When NaCl-type LiBr is calculated with r²SCAN0 (remark: without LO-TO splitting), the highest-frequency Γ mode without LO–TO splitting is 158 cm⁻¹. In experiments on LiBr (Fm-3m), the highest zone-centre phonon is 171 cm⁻¹ (film, 295 K, far-infrared transmission minimum). We ran SCAN on Al1 Sb1 (remark: without LO-TO splitting) and found that its highest-frequency Γ mode without LO–TO splitting is 318 cm⁻¹. Measurements on it find a highest zone-centre phonon of 319 cm⁻¹ (infrared reststrahlen reflectivity). We ran PET-OMat, harmonic, on a structure that the potential relaxed and DFT didn't on beta-Bi2Mo2O9 (remark: without LO-TO splitting) and found that its highest-frequency Γ mode without LO–TO splitting is 863 cm⁻¹. We ran PET-OMat, harmonic, on a structure that the potential relaxed and DFT didn't on spinel CdCr2O4 in Fd-3m (remark: without LO-TO splitting) and found that its highest-frequency Γ mode without LO–TO splitting is 655 cm⁻¹. Experiment gives CdCr2O4 (Fd-3m) a highest zone-centre phonon of 647 cm⁻¹ (cubic spinel, single crystal, 290 K, Raman scattering). We ran LDA on Cu2 S3 Sn1 in #9 (remark: without LO-TO splitting) and found that its highest-frequency Γ mode without LO–TO splitting is 356 cm⁻¹. When Cl4 O1 W1 in #79 is calculated with optB86b-vdW (remark: without LO-TO splitting), the highest-frequency Γ mode without LO–TO splitting is 775 cm⁻¹. We ran r²SCAN+rVV10 on spinel ZnMn2O4 (remark: without LO-TO splitting) and found that its highest-frequency Γ mode without LO–TO splitting is 681 cm⁻¹. As measured, ZnMn2O4 (I41/amd) has a highest zone-centre phonon of 679 cm⁻¹ (tetragonal spinel, ceramic, 300 K, micro-Raman scattering). We ran PBE+U on pyrophanite (MnTiO3) in R-3 (remark: without LO-TO splitting) and found that its highest-frequency Γ mode without LO–TO splitting is 659 cm⁻¹. Experimentally, MnTiO3 (R-3) has a highest zone-centre phonon of 684 cm⁻¹ (ilmenite, ceramic, 300 K, Raman spectroscopy). We ran PET-MAD, harmonic, on a structure that the potential relaxed and DFT didn't on monoclinic LaVO4 (remark: without LO-TO splitting) and found that its highest-frequency Γ mode without LO–TO splitting is 844 cm⁻¹. As measured, LaVO4 (P21/c) has a highest zone-centre phonon of 881 cm⁻¹ (monazite, infrared). We ran PET-OMat, harmonic, on a structure that the potential relaxed and DFT didn't on perovskite KCuF3 in I4/mcm (remark: without LO-TO splitting) and found that its highest-frequency Γ mode without LO–TO splitting is 455 cm⁻¹. When Cs2HfF6 in P-3m1 is calculated with LDA (remark: without LO-TO splitting), the highest-frequency Γ mode without LO–TO splitting is 591 cm⁻¹. When cubic SrTiO3 in #221 is calculated with r²SCAN+D3 (remark: without LO-TO splitting), the highest-frequency Γ mode without LO–TO splitting is 545 cm⁻¹. As measured, it has a highest zone-centre phonon of 546 cm⁻¹ (cubic perovskite, earlier experimental reports). We ran optB88-vdW on tetragonal BiOBr in #129 (remark: without LO-TO splitting) and found that its highest-frequency Γ mode without LO–TO splitting is 448 cm⁻¹. We ran RPBE on K1 Lu1 O8 W2 in #15 (remark: without LO-TO splitting) and found that its highest-frequency Γ mode without LO–TO splitting is 902 cm⁻¹. When wurtzite AlN in P63mc is calculated with r²SCAN, harmonic (remark: without LO-TO splitting), the highest-frequency Γ mode without LO–TO splitting is 740 cm⁻¹. In experiments on AlN (F-43m), the highest zone-centre phonon is 646 cm⁻¹ (film, infrared spectroscopic ellipsometry). We ran MS2 on chalcopyrite AgGaS2 (remark: without LO-TO splitting) and found that its highest-frequency Γ mode without LO–TO splitting is 361 cm⁻¹. When it is measured, the highest zone-centre phonon is 368.3 cm⁻¹ (E(TO) mode). We ran revTPSS on NaI in Fm-3m (remark: without LO-TO splitting) and found that its highest-frequency Γ mode without LO–TO splitting is 114 cm⁻¹. Experiment gives NaI (Fm-3m) a highest zone-centre phonon of 115 cm⁻¹ (film, far-infrared transmission). We ran LAK on ZnWO4 in P2/c (remark: without LO-TO splitting) and found that its highest-frequency Γ mode without LO–TO splitting is 905 cm⁻¹. Experiment gives it a highest zone-centre phonon of 908 cm⁻¹ (wolframite, monoclinic, powder, 300 K, Raman scattering). We ran OFR2 on alpha-GaTe (remark: without LO-TO splitting) and found that its highest-frequency Γ mode without LO–TO splitting is 283 cm⁻¹. When GaTe (C2/m) is measured, the highest zone-centre phonon is 280 cm⁻¹ (monoclinic layered, 300 K, Raman spectroscopy). When villiaumite (NaF) is calculated with HSEsol (remark: without LO-TO splitting), the highest-frequency Γ mode without LO–TO splitting is 251 cm⁻¹. In experiments on it, the highest zone-centre phonon is 250.5 cm⁻¹. When zircon-type YVO4 is calculated with r²SCANh (remark: without LO-TO splitting), the highest-frequency Γ mode without LO–TO splitting is 934 cm⁻¹. As measured, it has a highest zone-centre phonon of 891.1 cm⁻¹ (Raman). When rock salt EuSe is calculated with PBE (remark: without LO-TO splitting), the highest-frequency Γ mode without LO–TO splitting is 133 cm⁻¹. In experiments on EuSe (Fm-3m), the zone-centre TO phonon is 134 cm⁻¹ (cubic, 2 K, IR measurement). We ran r²SCAN0 on perovskite KMgF3 in #221 (remark: without LO-TO splitting) and found that its highest-frequency Γ mode without LO–TO splitting is 484 cm⁻¹. In experiments on it, the highest zone-centre phonon is 456.7 cm⁻¹ (single crystal, infrared reflectivity at room temperature). When spinel Ag2MoO4 is calculated with r²SCAN, harmonic (remark: without LO-TO splitting), the highest-frequency Γ mode without LO–TO splitting is 866 cm⁻¹. As measured, Ag2MoO4 (Fd-3m) has a highest zone-centre phonon of 873 cm⁻¹ (powder, micro-Raman).